nickel aluminum germanide (Ni$_7$AlGe$_2$) (I4/mmm), under biaxial strain of +1.5% in the (001) plane
functional: DFT (LDA)
density of states N(E) averaged over approximately E$_F$ ± 0.2 eV: 0.417 states/eV per atom

Z-phase CrTaN (P4/nmm)
functional: HSE12
density of states N(E) averaged over approximately E$_F$ ± 0.2 eV: 0.227 states/eV per atom

TaZr2TiN2 (Amm2)
functional: mBEEF
density of states N(E) averaged over approximately E$_F$ ± 0.2 eV: 0.429 states/eV per atom

Ir$_6$Ge$_2$Si (P$\bar{6}$2m)
functional: rMS-RPBEl
density of states N(E) averaged over approximately E$_F$ ± 0.2 eV: 0.620 states/eV per atom

Ge$_3$Se$_4$ (C2/m), under biaxial strain of +1.6% in the (010) plane
functional: DFT-HSE06
density of states N(E) averaged over approximately E$_F$ ± 0.2 eV: 0.298 states/eV per atom

intermetallic La$_2$Ir$_3$CuGa$_4$ (P$\bar{4}$m2), under biaxial strain of -2% in the (110) plane
functional: DFT-r2SCAN
density of states N(E) averaged over approximately E$_F$ ± 0.2 eV: 0.681 states/eV per atom
mean in-plane normal stress in the tension-positive convention: -0.514 GPa

iron palladium sulfide (FePdS$_2$) (P$\bar{6}$m2), at the lattice parameters of VPdS$_2$
functional: DFT-PBEsol
density of states N(E) averaged over approximately E$_F$ ± 0.2 eV: 0.760 states/eV per atom
average electron speed at the Fermi level: 2.911 10⁵ m/s
spin polarisation near the Fermi level: -0.98 %
VRH shear modulus G: 44.31 GPa
E$_{VRH}$: 114.8 GPa
stiffness matrix element C11: 128.8 GPa

intermetallic FeIr$_4$In$_3$ (P4/mmm)
functional: DFT-PBEsol
density of states N(E) averaged over approximately E$_F$ ± 0.2 eV: 0.459 states/eV per atom
spin polarisation near the Fermi level: -17.24 %
VRH shear modulus G: 72.77 GPa
E$_{VRH}$: 196.1 GPa
stiffness matrix element C11: 292.3 GPa
stiffness matrix element C12: 151.5 GPa

copper telluride (Cu$_3$Te$_2$) (Cmcm)
functional: DFT-r2SCAN
density of states N(E) averaged over approximately E$_F$ ± 0.2 eV: 0.487 states/eV per atom

intermetallic Ti$_4$Mo$_3$ (Cm), +2% (010) biaxial strain, out-of-plane dimension fixed
functional: HSE12
density of states N(E) averaged over approximately E$_F$ ± 0.2 eV: 0.695 states/eV per atom

intermetallic NbAgCu$_4$ (F$\bar{4}$3m)
functional: DFT-PBEsol
density of states N(E) averaged over approximately E$_F$ ± 0.2 eV: 0.472 states/eV per atom
VRH shear modulus G: 78.63 GPa
E$_{VRH}$: 205.3 GPa
stiffness matrix element C11: 262.1 GPa
stiffness matrix element C12: 133.4 GPa
stiffness matrix element C44: 89.92 GPa

intermetallic Mg$_2$Pt$_2$ZnIn (P$\bar{4}$m2), at a pressure of 2 GPa
functional: DFT-HSE06
density of states N(E) averaged over approximately E$_F$ ± 0.2 eV: 0.325 states/eV per atom

intermetallic NiCuAl$_2$ (P4/mmm), under biaxial strain of +1% in the (001) plane
functional: TM
density of states N(E) averaged over approximately E$_F$ ± 0.2 eV: 0.243 states/eV per atom
average electron speed at the Fermi level: 8.859 10⁵ m/s
E$_{strain}$: 1.208 meV atom⁻¹
mean in-plane normal stress in the tension-positive convention: 1.808 GPa

L10 PtCo (P4/mmm)
functional: DFT (LDA)
density of states N(E) averaged over approximately E$_F$ ± 0.2 eV: 1.133 states/eV per atom
average electron speed at the Fermi level: 3.978 10⁵ m/s
spin polarisation near the Fermi level: -50.53 %
highest spin magnetic moment among all atomic sites: 1.706 μ_B
magnetocrystalline anisotropy energy (positive for an easy axis): 1.030 meV atom⁻¹
volumetric magnetocrystalline anisotropy K$_{mc}$ (positive for easy axis, negative for easy plane): 13.13 MJ/m³
experiment: ordered moment = 1.7 μB (for Co, on a powder), magnetic anisotropy constant = 4.9 MJ/m³

ScYAsSb (R3m)
functional: DFT-HSE06
density of states N(E) averaged over approximately E$_F$ ± 0.2 eV: 0.108 states/eV per atom
VRH shear modulus G: 47.38 GPa
E$_{VRH}$: 117.7 GPa
stiffness matrix element C11: 133.8 GPa
stiffness matrix element C12: 39.96 GPa
stiffness matrix element C13: 52.55 GPa

HfZrTa2NbC5 (Imm2), -1.5% biaxial strain in the (001) plane
functional: DFT-r2SCAN
density of states N(E) averaged over approximately E$_F$ ± 0.2 eV: 0.295 states/eV per atom
E$_{strain}$: 10.96 meV atom⁻¹
mean in-plane normal stress in the tension-positive convention: -10.13 GPa